According to r²SCAN, a W_Cr center in rhombohedral CrGa4 [R-3m] (1 in 5) has a lattice constant a of 7.992 Å, a lattice parameter c of 4.895 Å, a mean dopant–neighbour distance over the 8 closest atoms of 2.513 Å and a relative change in volume per atom of 2.791 %.
At the r²SCAN level, a Ni_Cu center (next to 6 Co and 6 Cu) in rhombohedral Co2AgCu2 [R3m] (1 in 14) shows a lattice constant a of 2.590 Å, a lattice parameter c of 32.50 Å, a mean dopant–neighbour distance over the 12 closest atoms of 2.551 Å and a relative change in volume per atom of -0.312 %.
At the PBEsol level, a Ga_V center in spinel Mg2VO4 (1 in 4) shows a lattice constant a of 8.326 Å, a mean dopant–neighbour distance over the 4 closest atoms of 1.877 Å and a relative change in volume per atom of -0.043 %.
According to r²SCAN, an In_Pt center in trigonal Pt2Al3 [P-3m1] (3.57% In) has a lattice constant a of 4.230 Å, a lattice parameter c of 5.193 Å, a mean dopant–neighbour distance over the 11 closest atoms of 2.836 Å and a relative change in volume per atom of 0.971 %.
According to r²SCAN, monoclinic Si5C [P2/m] has a lattice constant a of 6.275 Å, a cell parameter along the b axis of 3.574 Å and a lattice parameter c of 8.848 Å.
According to r²SCAN, a Sc_Mg center in monoclinic MgMoF5 [C2/c] (1 in 4) (remark: not the ground state) has a lattice constant a of 8.656 Å, a cell parameter along the b axis of 6.538 Å, a lattice parameter c of 7.295 Å, a mean dopant–neighbour distance over the 5 closest atoms of 2.011 Å and a relative change in volume per atom of 0.573 %.
At the PBEsol level, Au substituting for W in WAlO4 [C2/m] (1 in 6) shows a lattice constant a of 9.177 Å, a cell parameter along the b axis of 5.802 Å, a lattice parameter c of 4.595 Å, a mean dopant–neighbour distance over the 6 closest atoms of 2.240 Å and a relative change in volume per atom of 2.759 %.
At the r2SCAN+rVV10 level, a W_Mo center (next to 4 S and 2 Se) in orthorhombic Mo3VS4Se4 [Imm2] (1 in 6) shows a lattice constant a of 3.241 Å, a cell parameter along the b axis of 25.21 Å, a lattice parameter c of 5.612 Å, a mean dopant–neighbour distance over the 6 closest atoms of 2.439 Å and a relative change in volume per atom of 0.092 %.
According to r²SCAN, a Ti_In center in rhombohedral InAl3P4 [R3m] (1 in 4) has a lattice constant a of 3.925 Å, a lattice parameter c of 38.81 Å, a mean dopant–neighbour distance over the 4 closest atoms of 2.413 Å and a relative change in volume per atom of -0.902 %.
According to r²SCAN, orthorhombic Nb13Rh3 [Amm2] has a lattice constant a of 6.546 Å, a cell parameter along the b axis of 9.198 Å and a lattice parameter c of 9.123 Å.
According to r²SCAN, monoclinic Ca2PtRhSi2 [P2_1/m] has a lattice constant a of 7.250 Å, a cell parameter along the b axis of 4.047 Å, a lattice parameter c of 8.103 Å, a density of 6.066 g/cm3, a nearest-neighbor distance averaged over all atoms of 2.634 Å and a lattice angle β of the conventional cell of 90.03 deg.
According to r²SCAN, tetragonal NaSe2 [I-42d] has a lattice constant a of 10.27 Å and a lattice parameter c of 12.11 Å. Measurements on it find a = 10.193, c = 12.218 Å (diffraction).
According to r²SCAN, orthorhombic AgCrTiS4 [I2_12_12_1] has a lattice constant a of 7.236 Å, a cell parameter along the b axis of 7.319 Å and a lattice parameter c of 10.18 Å.
At the PBEsol level, tetragonal Hf5Co4Zn [P4/mmm] shows a lattice constant a of 3.141 Å, a lattice parameter c of 15.77 Å, a density of 12.74 g/cm3, a nearest-neighbor distance averaged over all atoms of 2.710 Å and a minimum interatomic distance of 2.689 Å.
At the r²SCAN level, cubic Fr2WF6 [Fm-3m] shows a lattice constant a of 9.268 Å.
According to r²SCAN, a Bi_Ge center (site 2 of 3) in trigonal SnGeSe2 [P3m1] (1 in 9) has a lattice constant a of 4.053 Å, a lattice parameter c of 22.00 Å, a mean dopant–neighbour distance over the 6 closest atoms of 2.986 Å and a relative change in volume per atom of 1.126 %.
At the r²SCAN level, LaIrAl2 [R3m] shows a lattice constant a of 4.356 Å and a lattice parameter c of 16.08 Å.
At the r²SCAN level, Bi substituting for Se in Cu3AsSe4 [I-42m] (1 in 16) shows a lattice constant a of 5.587 Å, a lattice parameter c of 11.17 Å, a mean dopant–neighbour distance over the 4 closest atoms of 2.667 Å and a relative change in volume per atom of 1.786 %.
At the HSE06 level, S substituting for O in BaMoO4 [I41/amd] (1 in 32) shows a lattice constant a of 8.093 Å, a lattice parameter c of 7.155 Å, an average nearest-neighbor distance at the doped site of 2.174 Å and a relative change in volume per atom of 1.887 %.
At the r²SCAN level, Pb substituting for Nb in D022 NbPd3 [I4/mmm] (1 in 9) shows a lattice constant a of 3.923 Å, a lattice parameter c of 8.028 Å, a mean dopant–neighbour distance over the 12 closest atoms of 2.862 Å and a relative change in volume per atom of 1.133 %.
At the rVV10 level, a Sn_As center (next to 3 Se) in triclinic As2SSe2 [P-1] (1 in 12) shows a lattice constant a of 3.506 Å, a cell parameter along the b axis of 8.915 Å, a lattice parameter c of 9.412 Å, a mean dopant–neighbour distance over the 3 closest atoms of 2.712 Å and a relative change in volume per atom of -0.661 %.
According to r²SCAN, a Br_S center in triclinic Sc3Te2S2 [P-1] (1 in 10) has a lattice constant a of 3.834 Å, a cell parameter along the b axis of 6.651 Å, a lattice parameter c of 6.971 Å, a mean dopant–neighbour distance over the 5 closest atoms of 2.881 Å and a relative change in volume per atom of 0.967 %.
According to r²SCAN, Fe substituting for Ni in Pt7Ni2 [P-31m] (1 in 6) has a lattice constant a of 4.765 Å, a lattice parameter c of 6.679 Å, a mean dopant–neighbour distance over the 12 closest atoms of 2.704 Å and a relative change in volume per atom of 0.209 %.
According to r²SCAN, a Zn_Si center in epsilon-FeSi-type NiSi (1 in 16) has a lattice constant a of 4.464 Å, a mean dopant–neighbour distance over the 7 closest atoms of 2.481 Å and a relative change in volume per atom of -0.044 %.
At the r²SCAN level, W substituting for Zn (site 2 of 2) in Zn3V2O8 [Cmce] (1 in 6) shows a lattice constant a of 6.171 Å, a cell parameter along the b axis of 11.66 Å, a lattice parameter c of 8.179 Å, a mean dopant–neighbour distance over the 6 closest atoms of 2.005 Å and a relative change in volume per atom of 2.206 %.
At the r²SCAN level, monoclinic NbWSiC3 [Cm] shows a lattice constant a of 5.518 Å, a cell parameter along the b axis of 3.185 Å, a lattice parameter c of 8.480 Å, a density of 7.597 g/cm3, a nearest-neighbor distance averaged over all atoms of 1.979 Å and a mean interatomic distance between niobium and its 4 nearest neighbouring atoms of 2.065 Å.
According to r²SCAN, hexagonal ScAuGa [P6_3/mmc] has a lattice constant a of 4.402 Å, a lattice parameter c of 6.509 Å, a density of 9.476 g/cm3, a nearest-neighbor distance averaged over all atoms of 2.700 Å and a minimum interatomic distance of 2.542 Å.
According to r²SCAN, Pb substituting for Sc in thortveitite (Sc2Si2O7) [C2/m] (1 in 6) has a lattice constant a of 6.617 Å, a cell parameter along the b axis of 8.596 Å, a lattice parameter c of 4.694 Å, a mean dopant–neighbour distance over the 6 closest atoms of 2.376 Å and a relative change in volume per atom of 2.460 %.
According to PBEsol, cubic V6PdSb [Pm-3] has a lattice constant a of 4.820 Å.
At the r²SCAN level, monoclinic Zr3Pd4Ge2Si2 [C2/m] shows a lattice constant a of 7.911 Å, a cell parameter along the b axis of 13.32 Å and a lattice parameter c of 4.002 Å.
At the PBEsol level, RbKPb2Sb2 [Cm] shows a lattice constant a of 7.851 Å, a cell parameter along the b axis of 4.554 Å, a lattice parameter c of 12.88 Å, a density of 5.644 g/cm3, a nearest-neighbor distance averaged over all atoms of 3.163 Å and a mean interatomic distance between potassium and its 7 nearest neighbouring atoms of 3.634 Å.
According to r²SCAN, Mg substituting for Mo in scheelite-type SrMoO4 [I41/a] (1 in 4) has a lattice constant a of 5.466 Å, a lattice parameter c of 12.07 Å, a mean dopant–neighbour distance over the 4 closest atoms of 1.968 Å and a relative change in volume per atom of 2.476 %.